First-principles data

Compound, Space group, System, Theory, Volume [A^3/atom], experiment
BaLiAs, "P-6m2, no. 187", 1 GPa, r2SCAN, 26.5, -
NbAl, I41/amd, -, PBEsol, 16.5, -
Pd, Fm-3m, at 2 GPa, r2SCAN, 14.8, Pd (Fm-3m) at ambient pressure: volume 14.75 Å³/atom (diffraction)
AlAs, -, uniaxial strain ε = +1.5% along [110], SevenNet-l3i5 (machine-learned potential), 23.7, unstrained AlAs (F-43m): volume 22.67 Å³/atom (diffraction)
TiSiC2, "R3m, no. 160", uniaxial strain ε = +2% along [1-100], PBEsol, 11.7, -
D022 Ni3Ta, -, -, PBEsol, 11.9, volume 12.26 Å³/atom (diffraction)
CaAl2Si2-type Mg2BaAs2, -, -, LDA, 25.7, -
ZrSiC2, "R3m, no. 160", -, LDA, 12.9, -
CaF2, "Fm-3m, no. 225", -, PBE+D3(BJ), 13.7, "volume 13.50 Å³/atom (100 K, diffraction)"
RuCu2Al, F-43m, -, PBE, 12.9, -
moissanite-6H (SiC), -, -, r2SCAN, 10.3, "volume 10.36 Å³/atom (6-layer polytype, diffraction)"
hexagonal La2O3, "P-3m1, no. 164", 2 GPa, PBEsol, 15.7, La2O3 (Ia-3) at ambient pressure: volume 18.62 Å³/atom (diffraction)
NbWSi4, P4/mmm, -, PBEsol, 13.9, -
rutile-type ZnF2, -, (001) in-plane biaxial strain of +1%, PBEsol, 11.8, unstrained ZnF2 (P42/mnm): volume 11.56 Å³/atom (diffraction)
sederholmite (NiSe), -, -, r2SCAN, 15.2, volume 15.51 Å³/atom (diffraction)
Al2InN3, "P3m1, no. 156", -, PET-OMAD-S (machine-learned potential), 12.1, -
zinc-blende BAs, -, -, PBE+D4, 13.6, volume 13.63 Å³/atom (diffraction)
Hf2CN, R3m, -, SevenNet-0 (machine-learned potential), 15.4, -
SbAl3As4, "P-43m, no. 215", -, GFN1-xTB (tight binding), 23.7, -
Cu3Au-type Au3Pd, -, -, EAM (force field), 16.4, -
CuZn, "R-3m, no. 166", -, PET-OMAD-S (machine-learned potential), 12.3, CuZn (Pm-3m): volume 12.77 Å³/atom (diffraction)
rock-salt LuS, "Fm-3m, no. 225", (001) in-plane biaxial strain of +0.75%, PET-OMat-S (machine-learned potential), 19.7, unstrained LuS (Fm-3m): volume 19.21 Å³/atom (diffraction)
CuAu-ordered Ga2AsP, "P-4m2, no. 115", -, LDA, 20.7, -
Mg4Ba, "I4/mmm, no. 139", -, RPBE, 33.2, -
PdTiSi, "F-43m, no. 216", -, PBEsol, 16.3, -
bcc Rb, -, -, LDA, 77.2, "volume 88.14 Å³/atom (77 K, diffraction)"
AlCuPt2, "I-4m2, no. 119", -, SevenNet-l3i5 (machine-learned potential), 14.4, -
fluorite-type In2Au, -, (001) in-plane biaxial strain of -0.8%, PBE+D3, 23.8, unstrained In2Au (Fm-3m): volume 22.91 Å³/atom (diffraction)
Ti, P6/mmm, at 12 GPa, MEAM (force field), 16.2, Ti (P63/mmc) at ambient pressure: volume 17.66 Å³/atom (diffraction)
fluorite-type Ga2Au, -, uniaxial strain ε = +1.2% along [001], WC, 19.1, unstrained Ga2Au (Fm-3m): volume 18.57 Å³/atom (diffraction)
C54 TiSi2, "Fddd, no. 70", -, LDA, 13.5, volume 14.14 Å³/atom (diffraction)
AlB2-type MgB2, P6/mmm, +1.6% uniaxial strain along [0001], r2SCAN, 9.7, unstrained MgB2 (P6/mmm): volume 9.68 Å³/atom (diffraction)